C6H10N2Na2O10S2Zn (P21/c): theory against experiment

Volume. Calculations give 10.12 Å³/atom with r2SCAN+rVV10. In the lab it is 10.51 Å³/atom (296 K, diffraction).